At the DFT (r2SCAN) level, Mg2Cd3S4Se in No. 160 (ε_biax = +0.75% in the (10-10) plane) shows a strain energy Es of 0.715 meV/atom and a mean in-plane normal stress in the tension-positive convention of 0.610 GPa. At the AM05 level, AlB2As3 in No. 119 (under an applied pressure of 7.5 GPa) shows a calculated E_gap of 0.6 eV. At the optB88-vdW level, TiVS3Se in No. 8 (remark: doubtful: it includes the strain energy of another functional's geometry) shows a formation energy of -1.3 eV per atom. At the DFT (r2SCAN) level, NaCu2PSe4 in No. 121 shows a formation energy of -0.4 eV per atom. At the EAM (force field) level, W2AuPd3 in No. 25 (ε_[001] = +1.6%, uniaxial) shows a lowest optical phonon frequency at Γ (imaginary shown as negative) of 24.03 1/cm. At the DFT (PBEsol) level, Ca3Fe2CuO6 in No. 12 shows an incompressibility of 116 GPa. According to DFT (PBEsol), La4S2TeSeH4 in No. 12 (ε_biax = -1.5% in the (010) plane) has a cell volume per atom of 18 Å3/atom. At the DFT (PBEsol) level, AgC2N3 in No. 62 (ε_[001] = -3%, uniaxial) (remark: without LO-TO splitting) shows a top zone-centre optical mode of 2335 1/cm. According to MACE-MPA-0 (machine-learned potential), In5P2AsSb2 in No. 160 has an elastic stiffness c44 of 16.20 GPa, an isotropic Poisson ratio (VRH) of 0.327, an empirically predicted hardness HV of 2.919 GPa, an isotropic aggregate VP of 3.827 km s⁻¹, a polycrystalline shear wave velocity of 1.939 km s⁻¹ and a Debye temperature ΘD from the average sound velocity of 206.4 K. At the r2SCAN+SOC level, ReIr5 in No. 65 ((001) plane strained biaxially by +3%, remaining dimensions unchanged) shows a density of electronic states g(E) within roughly 0.2 eV on either side of the Fermi level of 0.812 states/eV per atom, a strain energy Es of 63.72 meV/atom and a mean in-plane normal stress in the tension-positive convention of 21.92 GPa. At the PBEsol+SOC level, RuCoAl in No. 63 shows a net spin moment of 0.7 μB per atom. At the PET-OMat-S (machine-learned potential) level, NbPd in No. 129 shows a cell volume per atom of 17 Å3/atom. At the hybrid DFT (HSE06) level, AlNbO4 in No. 30 shows a calculated E_gap of 4.7 eV. At the DFT (PBEsol) level, PdNiSn in No. 131 shows a cell volume per atom of 17 Å3/atom. According to EAM (force field), CoAl3 in No. 123 has a Hill shear modulus of 37.84 GPa, an E_VRH of 99.15 GPa, an elastic stiffness c11 of 152.0 GPa, an elastic stiffness c12 of 53.91 GPa, an elastic stiffness c13 of 69.55 GPa and an elastic stiffness c33 of 101.9 GPa. At the hybrid DFT (HSE06) level, SrPd4O8 in No. 166 shows a density of electronic states g(E) within roughly 0.4 eV on either side of the Fermi level of 0.576 states/eV per atom. According to DFT (PBEsol), Ca2YCu3 in No. 123 has a formation energy of -0.1 eV per atom. According to WC, Li2SiS3 in No. 36 (under an applied pressure of 8 GPa) has a cell volume per atom of 17 Å3/atom. According to rVV10, ZnPSeS2 in P-1 (remark: doubtful) has a hole conductivity effective mass (directional harmonic mean) of 0.709 mₑ. At the PET-MAD-S 1.6 (machine-learned potential) level, ordered HgSe0.5Te0.5 in No. 160 (lattice parameters set to Cd2SeTe values) shows a lowest optical phonon frequency at Γ (imaginary shown as negative) of 13.06 1/cm. According to DFT (PBEsol), NbV2Fe3Ir3Ni3 in No. 2 (remark: doubtful) has a cell volume per atom of 12 Å3/atom. According to mBEEF, Sc2Ag3 in I4/mmm (at 2.5 GPa) has a density of electronic states g(E) within roughly 0.2 eV on either side of the Fermi level of 0.582 states/eV per atom. According to PBEsol+DMFT, Co2Sn3Pb in No. 42 (under an applied pressure of 8 GPa) has a maximum PM-phase persistent d-shell moment of 0.168 μB, a maximum instantaneous local moment of a d shell of 1.377 μB and a mass enhancement m*/m of 1.340. According to MACE-MPA-0 (machine-learned potential), MgY2ZrN4 in I-42m has an elastic stiffness c44 of 50.48 GPa, an isotropic Poisson ratio (VRH) of 0.344, an isotropic aggregate VP of 6.009 km s⁻¹, a polycrystalline shear wave velocity of 2.933 km s⁻¹ and a Debye temperature ΘD from the average sound velocity of 384.6 K. According to DFT (r2SCAN), Li3TbBi2 in P-3m1 has a cell volume per atom of 23 Å3/atom. Measurements on it find a volume of 22.48 Å³/atom (200 K, diffraction). According to PET-MAD-S 1.6 (machine-learned potential), Li3BiSe3S in Cm has an incompressibility of 27 GPa. At the DFT (PBEsol) level, TiTa2Sb in No. 131 shows a density of electronic states g(E) within roughly 0.2 eV on either side of the Fermi level of 1.105 states/eV per atom, an elastic stiffness c11 of 293.9 GPa, an elastic stiffness c12 of 119.1 GPa, an elastic stiffness c13 of 117.5 GPa, an elastic stiffness c33 of 295.0 GPa and an elastic stiffness c44 of 20.51 GPa. At the DFT (r2SCAN) level, pyrite-type IrO2 shows a dimensionless electron–phonon coupling λel-ph of 0.348 and an electron mean free path at room temperature of 5.091 nm. At the DFT (PBEsol) level, KCd4Sb3 in P4/mmm shows a formation energy of -0.1 eV per atom. According to HSE12+SOC, Lu2OSeF2 in No. 166 (ε_biax = +1% in the (11-20) plane) has a calculated smallest direct gap of 3.863 eV. According to PET-OMAD-S (machine-learned potential), LaRh2GeP in I4mm has a lowest optical phonon frequency at Γ (imaginary shown as negative) of 111.5 1/cm. At the r2SCAN+SOC level, Nb3Al5As in No. 5 shows a formation energy of -0.3 eV per atom.